La2Au2In3 [C2/m, no. 12] was studied in r²SCAN, where its formation energy equals -0.71 eV per atom.

Rb2K6Au2O [P-31m, no. 162] was studied in r²SCAN, where its formation energy equals -0.39 eV per atom.

Within r²SCAN, WFe6Al5 [Cmmm, no. 65] is found to have a formation energy of -0.14 eV per atom.

HgSe [P42/mnm] was studied in r2SCAN+rVV10, where its formation energy equals -0.18 eV per atom. Measurements on HgSe (F-43m) find a formation enthalpy of -43.3 kJ/mol.

SrLa5Ag6 [Cmmm, no. 65] was studied in r²SCAN, where its formation energy equals -0.26 eV per atom.

Sc4HfAs5 [Immm, no. 71] was studied in r²SCAN, where its formation energy equals -1.52 eV per atom.

Cs2TlCuF6 [Fm-3m] was studied in r²SCAN, where its formation energy equals -2.37 eV per atom.

FeNi3Cu [P21/m, no. 11] was studied in r²SCAN, where its formation energy equals -0.01 eV per atom.

Within r2SCAN+U, BiCu2F8 [I222, no. 23] is found to have a formation energy of -1.98 eV per atom.

Ba4MgZn3 [P4/mmm] was studied in r²SCAN, where its formation energy equals -0.11 eV per atom.

CuRhAsO6 [P-31c] was studied in r²SCAN, where its formation energy equals -0.90 eV per atom.

Within r2SCAN+rVV10, C9H3FMn2O6 [C2/c] is found to have a formation energy of -0.91 eV per atom.

Within r²SCAN, Mg3RhGa3 [C2/m, no. 12] is found to have a formation energy of -0.34 eV per atom.

RbSnH3 [Pnma] was studied in r²SCAN, where its formation energy equals -0.14 eV per atom.

Within r²SCAN, CaFeN3 [Pmma, no. 51] is found to have a formation energy of -0.45 eV per atom.

ScNiAl5 [P4/mmm, no. 123] was studied in r²SCAN, where its formation energy equals -0.51 eV per atom.

Zr2PdH2 [I4/mmm, no. 139] was studied in r²SCAN, where its formation energy equals -0.59 eV per atom.

Within r²SCAN, La2MnPt3Ga4 [P-4m2, no. 115] is found to have a formation energy of -0.95 eV per atom.

Within r²SCAN, AuGaSn [F-43m, no. 216] is found to have a formation energy of -0.11 eV per atom.

Within r2SCAN+rVV10, C21H15N3O [P-1] is found to have a formation energy of -0.02 eV per atom.

Cu3In [P63/mmc, no. 194] was studied in r²SCAN, where its formation energy equals -0.01 eV per atom.

Within r²SCAN, La2AlSn [P21/m] is found to have a formation energy of -0.72 eV per atom.

SmDyS2I2 [Pmm2] was studied in r2SCAN+rVV10, where its formation energy equals -2.06 eV per atom.

Zr5Sn3 [P63/mcm, no. 193] was studied in r²SCAN, where its formation energy equals -0.63 eV per atom. Experimentally, it has a formation enthalpy of -570 kJ/mol.

Zr3Al4C6 [R-3m, no. 166] was studied in r²SCAN, where its formation energy equals -0.58 eV per atom.

Within r²SCAN, Mg4Cu2Zn3 [C2/m, no. 12] is found to have a formation energy of -0.08 eV per atom.

Sc5Ge2Sb2 [Cmce, no. 64] was studied in r²SCAN, where its formation energy equals -1.03 eV per atom.

TaCu5Au4 [P4/mmm, no. 123] was studied in r²SCAN, where its formation energy equals -0.01 eV per atom.

Within r²SCAN, Pd2HfGe [Cmcm, no. 63] is found to have a formation energy of -0.71 eV per atom.

Ca2GaAlO5 [Ima2, no. 46] was studied in r²SCAN, where its formation energy equals -2.98 eV per atom.

Within r2SCAN+U, MgNi2O3 [P-3m1] is found to have a formation energy of -1.84 eV per atom.

Within r²SCAN, Mg4Zn2In5 [P2/m] is found to have a formation energy of -0.09 eV per atom.